DFT results

1. LaCuGa3 (I4mm, No. 107): r2SCAN (remark: metallic, and in good metals electrons carry most of the heat) electronic thermal conductivity κ_e at 300 K estimated using the Wiedemann-Franz law 37 W m-1 K-1, Pugh's ductility index (B/G) 1.73, longitudinal elastic wave velocity (v_l) 4.62 km/s, transverse sound velocity 2.64 km/s, Debye velocity 2.94 km/s, Debye temperature T_D 327 K, minimum phonon thermal conductivity 0.77 W m-1 K-1 [experiment: Debye temperature = 328 K (powder, calorimetric, heat capacity)]
2. NiCuSb2 (P-3m1): r2SCAN (remark: metallic, and in good metals electrons carry most of the heat) electronic thermal conductivity κ_e at 300 K estimated using the Wiedemann-Franz law 80 W m-1 K-1, Pugh's ductility index (B/G) 2.36, longitudinal elastic wave velocity (v_l) 4.38 km/s, transverse sound velocity 2.28 km/s, Debye velocity 2.55 km/s, Debye temperature T_D 288 K, minimum phonon thermal conductivity 0.72 W m-1 K-1
3. ScMgCu2 (Fm-3m, No. 225): r2SCAN (remark: metallic, and in good metals electrons carry most of the heat) electronic thermal conductivity κ_e at 300 K estimated using the Wiedemann-Franz law 54 W m-1 K-1, Pugh's ductility index (B/G) 2.05, longitudinal elastic wave velocity (v_l) 5.33 km/s, transverse sound velocity 2.89 km/s, Debye velocity 3.23 km/s, Debye temperature T_D 382 K, minimum phonon thermal conductivity 0.97 W m-1 K-1
4. MgCo6P4 (P-6m2, No. 187): r2SCAN (remark: metallic, and in good metals electrons carry most of the heat) electronic thermal conductivity κ_e at 300 K estimated using the Wiedemann-Franz law 12 W m-1 K-1, Pugh's ductility index (B/G) 2.12, longitudinal elastic wave velocity (v_l) 7.16 km/s, transverse sound velocity 3.85 km/s, Debye velocity 4.30 km/s, Debye temperature T_D 573 K, minimum phonon thermal conductivity 1.7 W m-1 K-1
5. WC-type vanadium nitride (P-6m2, No. 187): r2SCAN (remark: metallic, and in good metals electrons carry most of the heat) electronic thermal conductivity κ_e at 300 K estimated using the Wiedemann-Franz law 37 W m-1 K-1, Pugh's ductility index (B/G) 1.28, longitudinal elastic wave velocity (v_l) 10.7 km/s, transverse sound velocity 6.62 km/s, Debye velocity 7.31 km/s, Debye temperature T_D 1066 K, minimum phonon thermal conductivity 3.2 W m-1 K-1 [experiment: VN (B1, Fm-3m): Debye temperature = 420 K (calorimetric, computed per mole of metal atoms, not per mole of all atoms, low-temperature specific heat)]
6. Hf3CN2 (Immm): r2SCAN (remark: metallic, and in good metals electrons carry most of the heat) electronic thermal conductivity κ_e at 300 K estimated using the Wiedemann-Franz law 58 W m-1 K-1, Pugh's ductility index (B/G) 1.41, longitudinal elastic wave velocity (v_l) 6.25 km/s, transverse sound velocity 3.77 km/s, Debye velocity 4.17 km/s, Debye temperature T_D 543 K, minimum phonon thermal conductivity 1.5 W m-1 K-1
7. Ti4WIr3 (I4/mmm): r2SCAN (remark: metallic, and in good metals electrons carry most of the heat) electronic thermal conductivity κ_e at 300 K estimated using the Wiedemann-Franz law 22 W m-1 K-1, Pugh's ductility index (B/G) 2.79, longitudinal elastic wave velocity (v_l) 5.13 km/s, transverse sound velocity 2.53 km/s, Debye velocity 2.84 km/s, Debye temperature T_D 342 K, minimum phonon thermal conductivity 0.93 W m-1 K-1
8. SrRhGe3 (I4mm, No. 107): r2SCAN (remark: metallic, and in good metals electrons carry most of the heat) electronic thermal conductivity κ_e at 300 K estimated using the Wiedemann-Franz law 26 W m-1 K-1, Pugh's ductility index (B/G) 2.19, longitudinal elastic wave velocity (v_l) 4.63 km/s, transverse sound velocity 2.47 km/s, Debye velocity 2.75 km/s, Debye temperature T_D 302 K, minimum phonon thermal conductivity 0.72 W m-1 K-1